GGA-PBEsol gives ordered CaTiSn0.5Si0.5O5 (C2) (+1.5% biaxial strain in the (010) plane) a volume of 12.6 Å³/atom.
SevenNet-0+D3(BJ) (machine-learned potential) gives Al2PAs (P3m1) (+3% uniaxial strain along [0001]) a volume of 21.8 Å³/atom.
GGA-PBEsol gives Li3Tl (Fm-3m) (-0.5% biaxial strain in the (111) plane) a volume of 17.7 Å³/atom. As measured, unstrained Li3Tl (Fm-3m) has a volume of 18.55 Å³/atom (diffraction).
WC predicts that KNbO3 (Amm2) has a volume of 12.8 Å³/atom. When KNbO3 (Amm2) is measured, the volume is 12.94 Å³/atom (diffraction).
r2SCAN+D3(BJ) gives Hf3S3Se2Te (R3) a volume of 24.9 Å³/atom.
DFT-LDA predicts that ordered Ga0.5Al0.5As0.75P0.25 (Cmm2) has a volume of 21.8 Å³/atom.
r²SCAN gives manganese selenogallate (I-42m) a volume of 24.9 Å³/atom. In experiments on MnGa2Se4 (I-4), the volume is 24.76 Å³/atom (diffraction).
GGA-PBEsol gives Ca2Y2AgAuTe6 (Amm2) (-2% biaxial strain in the (001) plane) a volume of 27.4 Å³/atom.
GGA-PBEsol gives ordered Mg0.75Zn0.25O (Pm-3m) (-3% uniaxial strain along [111]) a volume of 9.3 Å³/atom.
r2SCAN+rVV10 predicts that LaPtSi (Fdd2) has a volume of 22.0 Å³/atom.
r2SCAN+SOC predicts that Ti4GaSn (P-6m2) (-3% biaxial strain in the (11-20) plane) has a volume of 16.4 Å³/atom.
DFT-LDA gives Ga3BNSb3 (Cm) a volume of 21.0 Å³/atom.
PET-OMAD-S (machine-learned potential) predicts that carborundum (I2_12_12_1) has a volume of 10.9 Å³/atom. In the lab, SiC (27-layer polytype, R3m) shows a volume of 10.34 Å³/atom (diffraction).
rVV10 gives TlSnGaF6 (P3) a volume of 16.3 Å³/atom.
PET-MAD-S 1.6 (machine-learned potential) predicts that BaAlSiN3 (P21) has a volume of 12.7 Å³/atom.
PET-OMat-S (machine-learned potential) gives ordered Cd0.25Zn0.25Hg0.5S0.25Te0.75 (Amm2) (-2.4% biaxial strain in the (001) plane) a volume of 31.6 Å³/atom.